[HSE06] tetragonal SrIn2Se4 (I422, no. 97): calculated least direct gap = 2.70 eV, calculated band gap with spin-orbit coupling = 2.58 eV
[HSE06] tetragonal Ca4Al6O12(SO4) (I-4, no. 82): calculated least direct gap = 6.23 eV, calculated band gap with spin-orbit coupling = 6.23 eV
[HSE06] monoclinic FrLiPbO3 (P2_1/m, no. 11): calculated least direct gap = 2.68 eV, calculated band gap with spin-orbit coupling = 2.53 eV, calculated least direct gap with spin-orbit coupling = 2.64 eV
[HSE06] orthorhombic CoCO3 (Cmcm, no. 63): calculated least direct gap = 4.71 eV
[HSE06] rhombohedral Y6BiO12 (R-3, no. 148): calculated least direct gap = 1.52 eV
[HSE06] orthorhombic LiNd4AgO8 (Cmmm, no. 65) (remark: 4f levels left out): calculated least direct gap = 2.47 eV
[HSE06] cubic Zn4B6O13 (I-43m, no. 217): calculated least direct gap = 5.66 eV, calculated band gap with spin-orbit coupling = 5.48 eV; vs experimental value: band gap 5.71 eV (UV cutoff edge in transmission), band gap 5.82 eV (powder, absorption spectroscopy)
[HSE06] triclinic H3BO3: calculated least direct gap = 8.24 eV, calculated band gap with spin-orbit coupling = 8.18 eV